Formula & Space group & Case & expt. & Method & Remark & Result \\
\hline
Ca₃Ni₄As₄ & Immm & - & - & r2SCAN & - & imaginary part of the interband dielectric function averaged over 800–2500 nm 17.4; mean absorption cross section per unit volume of a small sphere in water at wavelengths from 700 to 1350 nm 8.2 μm² per μm³; mean absorption cross section per unit volume of a small sphere in water at wavelengths from 400 to 700 nm 14.2 μm² per μm³ \\
chalcopyrite BeSiAs₂ & - & temperature: 300 & - & Boltzmann equation in PBEsol & - & directionally averaged lattice thermal conductivity κl at 300 K from the phonon BTE with PBEsol force constants 115.01 W/mK; PBEsol Boltzmann-transport lattice thermal conductivity κl along the lowest-κ direction at 300 K 114.69 W/mK; lattice thermal conductivity anisotropy κ_max/κ_min at 300 K (PBEsol, BTE) 1.01; mean frequency-normalised phonon broadening at 300 K from Boltzmann transport with the PBEsol functional 0.21 %; fraction of lattice thermal conductivity due to wave-like tunneling at 300 K from the Boltzmann transport equation with PBEsol 0.36 % \\
Pt₅HgP & P4/mmm & - & - & PBEsol & - & ΔEf -0.25 eV atom⁻¹ \\
CaCu₂SiSeS₃ & Cm & - & - & r2SCAN & - & K0 66 GPa \\
AgCd₃ & P6̄m2 & - & - & G0W0@r2SCAN & - & G0W0 quasiparticle lifetime of electrons 2 eV above the Fermi level 18.4 fs; electron inelastic mean free path λ at 2 eV in the G0W0 approximation 23.6 nm; electron inelastic mean free path λ at 5 eV in the G0W0 approximation 4.7 nm; G0W0 hole lifetime at 2 eV 11.8 fs; hole λ_inel (2 eV, G₀W₀) 14.6 nm \\
β-MgMoO4 & C2/m & - & optical gap 4.97 eV (the energy at which the edge's Urbach tails converge, from 100 to 500 K, by optical absorption, on a single crystal), band gap 4.97 eV (single crystal, optical absorption edge) & HSE06 & - & calculated minimum direct band gap 5.43 eV; calculated Eg^SOC 5.39 eV; mass density 3.79 g cm⁻³; energy relative to the most stable decomposition products -27 meV/atom \\
Ca₃VO₆ & Cmc2₁ & - & - & r2SCAN & - & lowest optical phonon frequency at Γ 103 cm^-1 \\
SnTe₂ & I4̄2d & - & - & r2SCAN & - & calculated minimum direct band gap 1.30 eV \\
Cs₆VF₁₂ & R3̄ & - & - & r2SCAN & - & calculated VBM–CBM gap 0.00 eV \\
Ba₄SiAs₄ & P4̄3n & - & - & HSE06 & - & calculated VBM–CBM gap 1.60 eV \\
VNiAs & Pnma & - & - & r2SCAN & - & maximum on-site magnetic moment 1.80 μB; saturation magnetization 0.00 T; magnitude of the spin polarization at the Fermi level 0.00 %; E(lowest non-FM order) − E(FM) -71 meV per magnetic atom \\
CuTaO3 & C2/m & - & - & r2SCAN+U & - & ΔEf -2.38 eV atom⁻¹ \\
TlBiS₂ & R3̄m & - & - & AMSET without the carriers' screening of phonons (r2SCAN's bands fitted to HSE06's, with spin-orbit coupling) & - & AMSET electron drift mobility at T = 600 K 66 cm2/V·s; AMSET power factor at 600 K and optimal electron doping 8.6 μW/(cm K²); S (AMSET, ne = 10¹⁹ cm⁻³, T = 600 K) -190 μV/K; peak n-type ZT at 600 K with an assumed lattice thermal conductivity 0.24; electron drift mobility along the second-best axis at T = 600 K from AMSET 80 cm2/V·s; polar optical phonon scattering rate of electrons in the pure crystal at 600 K 134.8 per ps \\
PrAuCd(202̄1) slab & P6̄2m & - & - & r2SCAN & - & E_surf 1.00 J/m2 \\
scheelite-type RbReO₄ & - & - & - & HSE06 & - & calculated VBM–CBM gap 5.82 eV \\
HfW2O8 & C2/c & - & - & r2SCAN+rVV10 & - & κL along a at 300 K (BTE, r2SCAN) 3.01 W/mK; b-axis κl at T = 300 K obtained by solving the BTE with the r²SCAN functional 2.56 W/mK; κph ∥ c (300 K, BTE, r2SCAN) 3.31 W/mK; phonon mean free path at 50% cumulative lattice thermal conductivity at 300 K (BTE, r2SCAN) 10.2 nm; isotopically pure average lattice thermal conductivity at 300 K (r2SCAN, BTE) 2.97 W/mK; Γ_4ph/Γ_total of heat-carrying phonons at 300 K (r2SCAN, BTE) 9.3 % \\
ordered HfGe₀.₂₅Si₀.₇₅ & P2₁/m & - & - & r2SCAN, Reuss's bound at 300 K & - & Reuss bulk modulus KR at 300 K (r2SCAN) 148.3 GPa \\
α-ZnP₂ & P4₃2₁2 & - & - & HSE06 & - & smallest HSE06 direct gap between the first and second conduction bands near the band edge (up to 5 eV) 0.08 eV \\
Sr₂GaSbO₆ & R3̄ & temperature: 300 & - & HSE06 & - & lattice thermal conductivity along the c axis at 300 K (BTE, HSE06) 2.87 W/mK \\
KCuTe & P6₃/mmc & - & - & r2SCAN+rVV10 & - & net magnetic moment μ 0.00 Bohr magnetons per atom \\
ErAl₃Ge₃ & R3̄ & - & - & HSE06 & 4f levels left out & calculated VBM–CBM gap 0.00 eV \\
α-Cu₃V₂O₈ & - & - & - & HSE06 & without scattering by spins & κL along a at 300 K (HSE06, BTE) 8.17 W/mK; lattice contribution to the thermal conductivity along b at 300 K (Boltzmann transport, HSE06 hybrid functional) 3.59 W/mK; lattice thermal conductivity along the c axis at 300 K (BTE, HSE06) 6.71 W/mK; average lattice thermal conductivity without isotope scattering at 300 K from the Boltzmann transport equation using HSE06 6.60 W/mK; BTE-calculated κ_latt in the direction of easiest heat flow at 300 K (DFT-HSE06) 11.06 W/mK \\
Ga₃SiCN₃ & Pmn2₁ & - & - & HSE06 & - & calculated minimum direct band gap 3.47 eV; calculated Eg^SOC 3.47 eV \\
BeHgGe2As4 & I-4 & - & - & r2SCAN & - & κL along a at 300 K (BTE, r2SCAN) 6.92 W/mK; b-axis κl at T = 300 K obtained by solving the BTE with the r²SCAN functional 6.92 W/mK; κph ∥ c (300 K, BTE, r2SCAN) 5.38 W/mK; phonon mean free path at 50% cumulative lattice thermal conductivity at 300 K (BTE, r2SCAN) 138.1 nm; isotopically pure average lattice thermal conductivity at 300 K (r2SCAN, BTE) 6.54 W/mK; Γ_4ph/Γ_total of heat-carrying phonons at 300 K (r2SCAN, BTE) 14.8 % \\